First-principles data

[HISS] SrAuAs in P-6m2: density of states within about 0.2 eV of the Fermi level = 0.022 states/eV per atom
[hybrid DFT (HSE06)] NbV2C in Cmcm: formation energy = -0.53 eV/atom
[DFT (r2SCAN)] stannite copper zinc germanium sulfide in I4̄2m, no. 121: volume = 18.5 Å³/atom
[r²SCAN+D3(BJ)] HfZrTiSSe₅ in P1, no. 1: calculated band gap = 0.38 eV
[TASK] B₅N₄P in I4̄, no. 82, +1.6% uniaxial strain along [001]: calculated band gap = 3.68 eV
[DFT (r2SCAN)] CuGeF₆ in P1̄, no. 2: lowest optical phonon at the zone centre (negative if imaginary) = 119.4 cm⁻¹
[hybrid DFT (HSE06)] Cd₂MgS₂Se in Imm2, no. 44: calculated band gap = 2.59 eV
[rev-vdW-DF2] K2CuIrH6 in P-3m1 (remark: without LO-TO splitting): highest zone-center phonon frequency = 1918 cm-1
[HSEsol] BaMgZn intermetallic in P4/nmm, no. 129 (remark: doubtful: the average over energy may be far from the value at the Fermi level itself, and can even change the other way): density of states within about 0.2 eV of the Fermi level = 0.589 states/eV per atom
[optB86b-vdW] gallium phosphate in I4̄, no. 82 (remark: doubtful: it includes the strain energy of another functional's geometry): formation energy = -2.23 eV/atom; vs measured: GaPO4 (trigonal, P3121): formation enthalpy = -1413 kJ/mol
[hybrid DFT (HSE06)] molybdenum diphosphide in C2/m, no. 12: formation energy = -0.58 eV/atom
[DFT (PBEsol)] Ge₅SSe₃Te in I4mm, no. 107: formation energy = -0.20 eV/atom
[DFT (PBEsol)] Ag₂ZnSiS₂Se₂ in Fmm2, no. 42: mean electron effective mass = 0.13 m_e
[r²SCAN+D3(BJ)] TiPtS₂Se₂ in P3̄m1, no. 164: lattice constant a = 3.538 Å, lattice constant c = 11.24 Å, density = 6.336 g/cm³, mean distance to the nearest neighbour = 2.466 Å, shortest distance from Se to its first shell of neighbours = 2.546 Å, longest distance from Se to its first shell of neighbours = 2.546 Å
[PET-OMat-S (machine-learned potential)] Zn3HgS4 in P-43m: highest zone-centre vibration of the computed cell = 301.4 cm⁻¹
[DFT (PBEsol)] CoGe2 in Cmce, -1.5% biaxial strain in the (100) plane: density of states within about 0.4 eV of the Fermi level = 0.418 states/eV per atom, energy relative to the unstrained cell = 5.788 meV/atom, mean in-plane stress, positive in tension = -4.552 GPa
[TASK] Sb₄S₅ in P2₁, no. 4: hole mass (harmonic mean over directions) = 1.397 m_e
[HISS] ordered Mg₀.₅Zn₀.₅O in C222, no. 21, on the lattice of CdZnO2: calculated band gap = 3.95 eV; vs measured: Mg0.5Zn0.5O (alloy, P63mc): band gap = 4.5 eV (film)
[DFT (r2SCAN)] barium calcium zinc antimonide BaCaZnSb₂ in Cmc2₁, no. 36: density = 5.102 g/cm³, mean distance to the nearest neighbour = 2.995 Å, lattice constant a = 4.661 Å, lattice constant b = 18.33 Å, lattice constant c = 7.412 Å, mean distance from the Sb site to its first shell of neighbours = 3.094 Å
[evGW0@PBEsol] scandium indium aluminum nitride Sc₂InAlN₄ in Cm, no. 8: calculated band gap = 2.63 eV
[r²SCAN+D3(BJ)] TiSnS₂Se₂ in P3̄m1, no. 164, at 6 GPa: lowest optical phonon at the zone centre (negative if imaginary) = 47.33 cm⁻¹
[DD-r²SCANH+SOC] ZrSnPtS6 in Cm: calculated smallest direct gap = 2.201 eV
[PET-OMat-S (machine-learned potential)] FeAl in Cmcm: volume = 12.8 Å³/atom; vs measured: FeAl (Pm-3m): volume = 12.32 Å³/atom (diffraction)
[DFT-LDA] manganese platinum boride Mn₂PtB₂ in Cmmm, no. 65 (remark: doubtful: it includes the strain energy of another functional's geometry): formation energy = -0.21 eV/atom